Simulation summary

(100)-oriented Ga3NiSr surface (I4mm, no. 107), 10.7 Å thick film; HSE06 hybrid DFT; theoretical band gap: 0.00 eV
(11-20)-oriented C3Nb2Zr2 surface (R-3m, no. 166), 8.0 Å thick film; v2-sregTM; theoretical band gap: 0.00 eV
(010)-oriented CoNi5Pt6 surface (Cmmm, no. 65), 11.4 Å thick film; r2SCAN meta-GGA; theoretical band gap: 0.00 eV
KRhSe2 (R3m, no. 160); DFT (PBEsol); theoretical band gap: 0.70 eV
(111)-oriented In2NZr6 surface (Fm-3m, no. 225), 5.1 Å thick film; HSE06 hybrid DFT; theoretical band gap: 0.00 eV
(110)-oriented HgYb surface (Pm-3m, no. 221), 10.4 Å thick film; DFT (PBEsol); theoretical band gap: 0.00 eV
CsTlCu2Cl4 (I222), (010) surface, 4.0 Å film; HSE06 hybrid DFT; theoretical band gap: 4.69 eV
GeNi5S2 (I4/mmm, no. 139); r2SCAN meta-GGA; theoretical band gap: 0.00 eV
AgLa2Si2 (C2/m, no. 12); HSE06 hybrid DFT; theoretical band gap: 0.00 eV
Pd5Se2Sn (I4/mmm, no. 139); HSEsol; theoretical band gap: 0.00 eV
(100)-oriented AlGdO3 perovskite surface, 5.3 Å thick film; DFT (PBEsol); theoretical band gap: 2.93 eV [expt.: bulk AlGdO3 (Pnma): optical gap 7.08 eV (host exciton energy)]
(11-20)-oriented ordered Cd0.25Hg0.75Se0.5Te0.5 surface (R3m, no. 160), 8.9 Å thick film; DFT (PBEsol); theoretical band gap: 0.74 eV